## trititanium aluminide in #139
r2SCAN+D3(BJ)-ATM results
cell volume per atom: 16.4 A^3/atom
experiment: Ti3Al (P63/mmc): volume = 16.72 Å³/atom (300 K, diffraction)

## Ba2H3I in #164
SevenNet-0 (machine-learned potential) results
cell volume per atom: 24.2 A^3/atom

## TiNb2Sb in #40
revTPSS results
remark: doubtful: it includes the strain energy of another functional's geometry
heat of formation: -0.41 eV atom⁻¹

## CrNiP in #189
SevenNet-l3i5 (machine-learned potential) results
cell volume per atom: 11.4 A^3/atom

## Sr3Ca3Pt3Ag2Au in C2, +2.4% biaxial strain in the (100) plane
r2SCAN meta-GGA results
remark: without LO-TO splitting
top zone-centre optical mode: 173 cm⁻¹

## Sr2Pd2SbAs in #12
PET-OMAD-S (machine-learned potential) results
polycrystalline transverse sound velocity: 1.835 km/s
Debye temperature (elastic): 210.3 K

## ordered Mg0.5Cd0.5S in #160, -0.75% biaxial strain parallel to (0001)
DFT-LDA results
elastic strain energy: 0.956 meV per atom
average in-plane normal stress (+ tensile, − compressive): -0.802 GPa

## Zn2Si2PSb3 in #5
PBEsol0+SOC results
Debye temperature (elastic): 327.0 K

## BaSrWAlO6 in #216
DFT-LDA results
DOS near E_F (about ±0.4 eV): 0.402 states/eV per atom
highest Gamma-point phonon wavenumber of the calculated cell: 836.1 cm⁻¹
enthalpy of mixing ΔH_mix from the Fm-3m end members Ba2WAlO6 and Sr2WAlO6: 8.598 meV per atom

## BaPb3Ga4O10 in P1
evGW@r2SCAN results
calculated bandgap energy: 4.08 eV

## Sr3ZnAl3Si2 in #189
DFT (PBEsol) results
lowest zone-centre optic mode frequency (negative when imaginary): 89.94 cm⁻¹
phonon-limited basal-plane resistivity at room temperature: 84.81 μΩ cm
phonon resistivity ρ_ph parallel to c at room temperature: 50.74 μΩ cm
e-ph coupling constant: 0.726
average distance an electron travels between collisions at room temperature: 4.320 nm

## MnW5Si2 in #115
RPA@PBEsol results
remark: doubtful: it includes the strain energy of another functional's geometry
enthalpy of mixing ΔH_mix from the Pm-3n end members Mn3Si and W3Si: 27.85 meV per atom

## CrFe4Cu in #216
DFT (PBEsol) results
remark: doubtful
cell volume per atom: 11.3 A^3/atom

## CuCd in Pnma, on the lattice of PdCd
r2SCAN meta-GGA results
remark: without LO-TO splitting
top zone-centre optical mode: 157 cm⁻¹

## FrRb3I4 in #65, keeping the FrK3I4 lattice
DFT (PBEsol) results
calculated bandgap energy: 3.81 eV

## V2GaN in #166
DFT (PBEsol) results
heat of formation: -0.84 eV atom⁻¹

## LiLa2FeO6 in R-3
optPBE-vdW results
remark: not the ground state
heat of formation: -2.77 eV atom⁻¹

## BaNiBr6 in #166
optB86b-vdW results
cell volume per atom: 28.0 A^3/atom

## ordered Nb0.2Ta0.8 in #139, keeping the NbW4 lattice
MS-B86bl results
DOS near E_F (about ±0.2 eV): 1.196 states/eV per atom

## B3P2Sb in #156, +1% biaxial strain parallel to (0001)
HSE06 hybrid DFT results
calculated min. direct gap: 2.244 eV
elastic strain energy: 3.005 meV per atom
average in-plane normal stress (+ tensile, − compressive): 3.583 GPa

## Co4Ni4As3P in #107
HSE06 hybrid DFT results
calculated bandgap energy: 0.00 eV

## Sn4Te4SeS in #10
r2SCAN meta-GGA results
remark: doubtful: it includes the strain energy of another functional's geometry
enthalpy of mixing ΔH_mix from the R-3m end members Sn2Te2Se and Sn2Te2S: 2.113 meV per atom

## NaCaLaBr6 in #143, -2.25% biaxial strain parallel to (11-20)
DFT-LDA results
calculated bandgap energy: 3.12 eV

## NaIrTe2 in #194
vdW-DF3-opt2 results
calculated bandgap energy: 0.36 eV

## CaScGe2 in #38
MACE-MPA-0 (machine-learned potential) results
incompressibility: 71 GPa

## W3TiC2Si2 in #156
DFT (PBEsol) results
elastic stiffness c33: 345.7 GPa
elastic stiffness c44: 182.3 GPa
ν (Hill average): 0.300
polycrystalline P-wave velocity: 5.864 km/s
polycrystalline transverse sound velocity: 3.132 km/s
Debye temperature (elastic): 447.3 K

## Na2Pb2Se3 in #12
r2SCAN meta-GGA results
cell volume per atom: 32.6 A^3/atom

## ZrTaZn4 in #216
HSE06 hybrid DFT results
calculated bandgap energy: 0.00 eV

## Re2MoS3Se2Te in Cm
r2SCAN+rVV10 results
remark: doubtful: the gap is so narrow that the bands may be inverted
electron band mass: 0.74 mₑ

## zinc molybdenum oxide in #14
DFT (PBEsol) results
remark: without LO-TO splitting
top zone-centre optical mode: 997 cm⁻¹
experiment: ZnMoO4 (P2/c): highest zone-centre phonon = 878 cm⁻¹ (powder, FT-Raman)

## CaScGa in #194
HSE06 hybrid DFT results
cell volume per atom: 23.9 A^3/atom

## InCu2Sn4 in R-3m, +2% biaxial strain in the (11-20) plane
HSE06 hybrid DFT results
lowest zone-centre optic mode frequency (negative when imaginary): 48.57 cm⁻¹